{"formula": "Cu₂S", "sg": "#224", "case": "+3% (001) biaxial strain, out-of-plane dimension fixed", "xc": "B3PW91", "calculated smallest direct gap [eV]": 2.860, "experiment": "Cu2S (γ (chalcocite), P21/c): smallest direct gap 1.83 eV (film, 300 K, transmission and reflection)"}
{"formula": "NbNi₃", "sg": "#59", "case": "-1% isotropic strain within the (001) plane", "xc": "GGA-PBE", "lattice constant a [Å]": 4.211, "lattice constant b [Å]": 5.061, "lattice constant c [Å]": 4.593, "density [g/cm³]": 9.128, "mean distance to the nearest neighbour [Å]": 2.525, "shortest distance from Nb to its first shell of neighbours [Å]": 2.535, "experiment": "NbNi3 (Pmmn): a = 4.26, b = 5.116, c = 4.565 Å (diffraction, on the paper's own axes)"}